DFT results

Calculations on Bi₄SrBa (Pm) with r2SCAN+rVV10 yield a first-neighbor distance r(Bi–Bi) of 3.09 Å, a distance between the nearest strontium and bismuth atoms of 3.49 Å and a distance between the nearest barium and bismuth atoms of 3.56 Å.

Calculations on Gd2Pd2Cd (P4/mbm) with DFT-r2SCAN yield an average volume per atom of 22.4 Å3/atom.

With DFT-r2SCAN, we obtain for SrHfP2 (R3m) a reflection dip wavelength λ_dip of 450 nm and a reflectivity at the dip of 27 %.

With DFT-r2SCAN, we obtain for Pd₄SrP₆ (C2/c) an electron m* at 12° relative to [101] of 0.13 m0, an electron effective mass along [010] of 0.50 m0 and an electron effective mass at 23° from the a axis of 0.53 m0.

Calculations on LaHgTc2O8 (P-3m1) with r2SCAN+rVV10 yield a Fermi-level DOS projected onto La 5d orbitals (per eV per La atom) of 0.35, a Fermi-level DOS projected onto La 4f orbitals (per eV per La atom) of 0.080, a Fermi-level DOS projected onto Hg 5d orbitals (per eV per Hg atom) of 0.002, a Fermi-level DOS projected onto Tc 4d orbitals (per eV per Tc atom) of 1.15 and a Fermi-level DOS projected onto O 2p orbitals (per eV per O atom) of 0.25.

Calculations on PtSi₃As₂ (P1) with DFT-r2SCAN yield an electron m* at 12° relative to [1−1−1] of 0.12 m0, an electron m* at 13° relative to [1−11] of 0.30 m0 and an electron m* at 9° relative to [110] of 1.3 m0.

Calculations on CaBiTiP₃O₁₂ (R3c) with DFT-r2SCAN yield a dE_g/dP of 47.4 meV/GPa, a calculated ∂Eg/∂(ln V) of -4.57 eV, a calculated derivative of the smallest direct gap with respect to ln V of -4.45 eV and a bulk modulus B of 96.4 GPa.

In experiments on ZnP2 (P43212), the refractive index is 3.28 (single crystal, at 632.8 nm, in the basal plane, 293 K). Calculations on alpha-ZnP₂ (P4₃2₁2) with r2SCAN shifted to the HSE06 gap yield a refractive index extrapolated to infinite wavelength of 2.94, a high-frequency dielectric constant ε∞ of 8.64, a refractive index at 589 nm of 3.24, a Δn(λ → ∞) of 0.070, a birefringence at 589 nm of 0.103 and a photon energy hν at the 1 per micron onset of direct absorption of 2.63 eV.

Calculations on TiBiSbO₆ (P312) with r2SCAN shifted to the HSE06 gap yield a refractive index for 589 nm light polarised normal to the c axis of 2.32 and a c-axis refractive index at 589 nm of 2.29.

With DFT-r2SCAN, we obtain for Ga₂PdMgCa (Imm2) a hyperbolic spectral bandwidth Δ(ħω) of 0.00 eV and a ⟨ε2^inter⟩ (800–2500 nm) of 26.

With r2SCAN+rVV10, we obtain for K2NaTlCl6 (P21/c) an E_above_hull of 0.0 meV per atom, a cohesion energy of 3.09 eV atom⁻¹, a D_calc of 3.20 g/cm³ and a formation energy per atom including spin-orbit coupling of -1.757 eV atom⁻¹.

Calculations on TlNO3-II (P31) with DFT-r2SCAN yield an average Bader volume per Tl atom of 28.3 Å³, an average Bader volume per N atom of 5.1 Å³ and an average Bader volume per O atom of 14.0 Å³.